| Formula | Space group | Case | Theory | Remark | Result | experiment |
|---|---|---|---|---|---|---|
| HfCuZn | P-6m2 | - | r2SCAN | - | average DOS within approximately ±0.4 eV of the Fermi level 0.697 states/eV per atom | - |
| GeSc2Te4(100) slab | I-4m2 | 8.7-Å-thick slab | r2SCAN | - | IP 4.85 eV | - |
| Pt4Ni3Al2 | C2/m | palladium atom occupying a platinum lattice site (next to 4 Al, 4 Ni and 4 Pt), substitution level 1/16 | r²SCAN+rVV10 | - | substitution energy E_sub 0.17 eV | - |
| Ta3Fe3Co5Sn | Cm | - | MS-PBEl | - | average DOS within approximately ±0.4 eV of the Fermi level 0.849 states/eV per atom; electron spin polarization in an energy window around EF -27.31 %; maximum site-projected spin moment 2.108 μB | - |
| CeCr2CSi2 | P4/mmm | neutral interstitial carbon, 24-atom host supercell | rMS-RPBEl | doubtful: the cells may be in different spin or electronic states, so their differences needn't come from the stated change | average DOS within approximately ±0.4 eV of the Fermi level 0.858 states/eV per atom | - |
| ZrNbW4 | F-43m | Sc substituting for Zr, 1 in 4 | SCAN | - | average DOS within approximately ±0.4 eV of the Fermi level 0.482 states/eV per atom | - |
| HfSeTe | Pm | - | MS-B86bl | - | average DOS within approximately ±0.4 eV of the Fermi level 0.166 states/eV per atom | - |
| Sc2RuNi | P4/mmm | - | HSE06 | - | calculated energy band gap 0.00 eV | - |
| Sc3InAl2N6 | P-3m1 | neutral aluminum-on-scandium antisite (site 2 of 2), 48-atom host supercell | TPSSh | - | calculated largest energy gap near the Fermi level 2.065 eV; calculated HOMO-LUMO gap 2.065 eV | - |
| Ti5Ge2Bi | Fmmm | zinc atom occupying a germanium lattice site, substitution level 1/8 | LDA | - | average DOS within approximately ±0.4 eV of the Fermi level 1.121 states/eV per atom | - |
| RbKNaSb | F-43m | tin atom occupying an antimony lattice site, substitution level 1/8 | PBEsol | - | substitution energy E_sub 1.58 eV | - |
| CaAlAsO(11-20) slab | P6_3mc | 5.8-Å-thick slab | r2SCAN | - | electron affinity 2.73 eV | - |
| SrMgAu2Ge2 | C2/m | lithium atom occupying a gold lattice site, substitution level 1/8 | HSE06 | doubtful | average DOS within approximately ±0.4 eV of the Fermi level 0.340 states/eV per atom | - |
| Sc3InN4 | I4/mmm | tin atom occupying an indium lattice site, substitution level 1/4 | r2SCAN | - | lattice parameter along the a axis 4.547 Å; cell length c 9.088 Å; doped-site bond distance d_avg, averaged over the 6 nearest neighbours 2.243 Å; volume change per atom -0.408 % | - |
| Sr10Si10O | C2/m | - | r2SCAN | - | average DOS within approximately ±0.4 eV of the Fermi level 0.285 states/eV per atom | - |
| Ag4TeSe3S2 | Cm | - | r2SCAN | - | D_calc 6.828 g/cm³; mean nearest-neighbour distance 2.651 Å; lattice parameter along the a axis 12.37 Å; cell parameter along the b axis 5.420 Å; cell length c 8.772 Å; lattice parameter β (conventional cell) 134.7 ° | - |
| YBO2Se(100) slab | Cmc2_1 | 11.2-Å-thick slab | HSE06 | - | calculated direct gap Eg,dir 3.899 eV | - |
| Cu3AsTe4 | I-42m | germanium atom occupying an arsenic lattice site, substitution level 1/4 | PBEsol | - | substitution energy E_sub -0.64 eV | - |
| BaZn3Ga | I4mm | neutral Zn interstitial, 25-atom cell | PBEsol | - | average DOS within approximately ±0.4 eV of the Fermi level 0.441 states/eV per atom | - |
| Ba2La2CoTe2O12 | R-3 | - | r2SCAN | - | magnetization M 0.16 μB/atom | saturation moment per atom = 0.1105 μB (powder, in a saturating field, 1.3 K, pulsed-field magnetisation) |
| AlBNP | P3m1 | (11-20) surface, 4.7 Å film | BEEF-vdW | - | electron affinity 4.11 eV | - |
| τ-MnAl | P4/mmm | V substituting for Al, 1 in 16 | PBEsol | doubtful | substitution energy E_sub 0.18 eV | - |
| CuAlSSe(010) slab | Cc | 3.8-Å-thick slab | LDA | - | electron affinity 3.64 eV | - |
| CsAu2P | Cmcm | (010) surface, 14.4 Å film | PBEsol | - | surface energy σ 0.16 J m-2 | - |